Crystal & Space group & System & measured & Theory & Result \\
\hline
anatase-type ZrO$_{2}$ & - & - & ZrO2 (phase not stated): formation enthalpy = -1097.5 kJ/mol (298 K) & r2SCAN & ΔE$_{f}$ -3.69 eV per atom \\
HfTa$_{8}$ & I4/mmm, #139 & - & - & r2SCAN & volume 18.5 A^3/atom \\
LiSrInN$_{2}$ & P2/m, #10 & - & - & r2SCAN & computed electronic band gap 0.92 eV \\
Hf$_{3}$Re & Immm, #71 & wavelength: 800, thickness: 10 & - & PBEsol & C* 2; solar absorptance of a flat surface 44 %; light transmittance τ$_{v}$ for a 10-nm-thick layer 22 %; bandwidth of hyperbolic dispersion 0.00 eV \\
LiSn$_{3}$ & F$\bar{4}$3m, #216 & compare: mixture & - & PBEsol against the same mixture & formation energy with respect to competing phases (PBEsol) 75 meV/atom \\
GaSi$_{6}$SCl & P3m1, #156 & temperature: 300, bands: hse06, carriers: electrons, doping: 19 & - & r²SCAN's bands fitted to HSE06's (with spin-orbit coupling) & input bandgap (HSE06+SOC) 1.59 eV \\
RbH$_{3}$ClF$_{3}$ & R3, #146 & - & - & r2SCAN & volume 19.0 A^3/atom \\
ThCu$_{2}$Sn$_{2}$ & P4/nmm, #129 & - & - & r2SCAN & bandwidth of hyperbolic dispersion 0.00 eV; C* 2; L* 79; colour coordinate a* -1; b* value 2; smallest principal value of ħω_p 1.71 eV \\
TlBiP$_{2}$S$_{6}$ & P2$_{1}$, #4 & - & band gap = 1.81 eV (optical) & HSE06 with spin-orbit coupling & bandgap calculated using HSE06 with SOC 1.69 eV; VB-edge spin splitting Δ$_{v}$ from HSE06 1 meV; α$_{R}$ (VBM, HSE06) 0.07 eV Å; single-axis spin fraction at the valence band edge in HSE06 97 %; overall uniaxial spin fraction at the valence band maximum in HSE06 97 %; spin splitting at the bottom of the conduction band with the HSE06 hybrid functional 268 meV \\
Rb3NaGe4 & Cc & - & - & r2SCAN & volume 34.8 A^3/atom \\
beta-BaZn2As2 & I4/mmm & - & - & r2SCAN & ρ 6.02 g/cm^3; energy above the convex hull of competing phases 28 meV/atom; cohesive energy 2.96 eV per atom; density of states at the Fermi level 0.01 per eV per atom \\
Th$_{3}$Tc$_{3}$Ga$_{8}$ & Immm, #71 & - & - & r2SCAN & total magnetic moment per atom 0.00 Bohr magnetons per atom \\
TlF & Pbcm, #57 & - & refractive index = 2.055 (at 589 nm) & r²SCAN, of the electrons alone, at long wavelengths & optical anisotropy Δn 0.055; refractive index (RI) 2.110 \\
InSnCl$_{3}$ & R$\bar{3}$, #148 & - & - & optB86b-vdW & ρ 3.71 g/cm^3; energy above the convex hull of competing phases 34 meV/atom \\
PdPtSi2 & Pmn21 & - & - & r2SCAN & volume 14.9 A^3/atom \\
SrCa3Sb2O & Imm2 & - & - & HSE06 & computed electronic band gap 1.51 eV \\